Computed values

| Crystal | Symmetry | Case | measured | Method | Remark | Result |
|---|---|---|---|---|---|---|
| VMo7 | R-3m | neutral V-on-Mo antisite (site 2 of 3), 32-atom cell | - | HSEsol | - | near-Fermi-level density of states (DOS, window half-width ≈ 0.4 eV) 0.410 states/eV per atom |
| orthorhombic Ru2Si | Pnma | (010) surface, 6.0 Å thin film | - | PET-OMat-S (machine-learned potential) | - | surface energy γ 2.22 J/m2 |
| MnNiF6 | R-3 | - | - | optB88-vdW | - | largest atomic spin magnetic moment 2.712 Bohr magnetons |
| Sc8RuCu2 | C2/m | (110) surface, 13.4 Å film | - | r²SCAN+SOC | - | WF 3.17 eV |
| AgInSn | P2/m | - | - | HSE06 | doubtful: it includes the strain energy of another functional's geometry | ΔHf 0.03 eV/atom |
| orthorhombic Ga5NP4 | Imm2 | (100) surface, 3.7 Å thin film | - | r2SCAN | - | ionisation energy 6.01 eV |
| orthorhombic Ba2ZnSb2 | Cmc2_1 | - | Ba2ZnSb2 (Ibam): volume 35.37 Å³/atom (200 K, diffraction) | PET-OMat-S (machine-learned potential) | - | atomic volume 37.4 A^3/atom |
| Sc4FeBi | C2/c | (001) surface, 10.3 Å film | - | SevenNet-l3i5 (machine-learned potential) | - | surface energy γ 1.02 J/m2 |
| rhombohedral Cu2Ti3CrS8 | R-3m | Sb-on-S substitution (next to 1 Cu and 3 Ti), substitution level 1/16 | - | r²SCAN+rVV10 | not the ground state | substitution energy 2.89 eV |
| monoclinic CoPdNi3 | Cm | (010) surface, 7.6 Å thin film | - | HISS | - | magnetic moment 1.04 μB/atom |
| tetragonal Ti2MoGe2 | P4/mbm | (101) surface, 12.3 Å thin film | - | PBEsol | - | surface energy γ 2.30 J/m2 |
| monoclinic Mn3Ga2Al2 | C2/m | - | - | SevenNet-l3i5 (machine-learned potential) | - | compression modulus 102 GPa |
| rhombohedral Ba2SrRu3O9 | R-3m | - | - | MS1 | doubtful: it includes the strain energy of another functional's geometry | ΔHf -1.89 eV/atom |
| tetragonal BaPtSn3 | I4mm | - | - | HSE06 | - | near-Fermi-level density of states (DOS, window half-width ≈ 0.4 eV) 0.288 states/eV per atom |
| hexagonal HfNiP | P6_3/mmc | (11-20) surface, 7.4 Å thin film | - | PBEsol | - | surface energy γ 2.35 J/m2 |
| tetragonal Pd4Au3Al | I4/mmm | - | - | optB88-vdW | - | near-Fermi-level density of states (DOS, window half-width ≈ 0.4 eV) 0.329 states/eV per atom |